Simulation summary

Calculations on a nanosheet of bismuth telluride in R3̄m (2 monolayers) with PBE+D3(BJ) yield a theoretical minimum direct band gap of 0.574 eV. In experiments on bulk Bi2Te3 (R-3m), the smallest direct gap is 0.18 eV. Calculations on the (11-20) surface of MgCdS2 in P3m1 (8.1 Å film) with r2SCAN yield a theoretical minimum direct band gap of 2.999 eV. Calculations on a nanosheet of alpha-tin monoselenide in Pnma (3 monolayers) with LDA yield a theoretical minimum direct band gap of 0.848 eV. Experiment gives bulk SnSe (orthorhombic (GeS-type, Pnma)) a smallest direct gap of 1.07 eV (single crystal, 20 K, photoreflectance). With r2SCAN, we obtain for a nanosheet of BiSb₃Se₄Te₂ in Pm (1 ML) a theoretical minimum direct band gap of 1.313 eV. Calculations on Pb₅S₃Te₂ in R3̄m with LDA yield a theoretical minimum direct band gap of 0.398 eV. With PBE0, we obtain for the (11-20) surface of MgInAlO4 in R3m (8.3 Å film) a theoretical minimum direct band gap of 4.012 eV. With HSE06@PBE, we obtain for the (110) surface plane of SnSiGe₂ in I4̄2d (H-terminated 10.3 Å slab) a theoretical minimum direct band gap of 1.557 eV. Calculations on the (112̄0) surface plane of TlAlPAs in P3m1 (t_film = 8.2 Å) with HSE06+D3(BJ) yield a theoretical minimum direct band gap of 1.672 eV.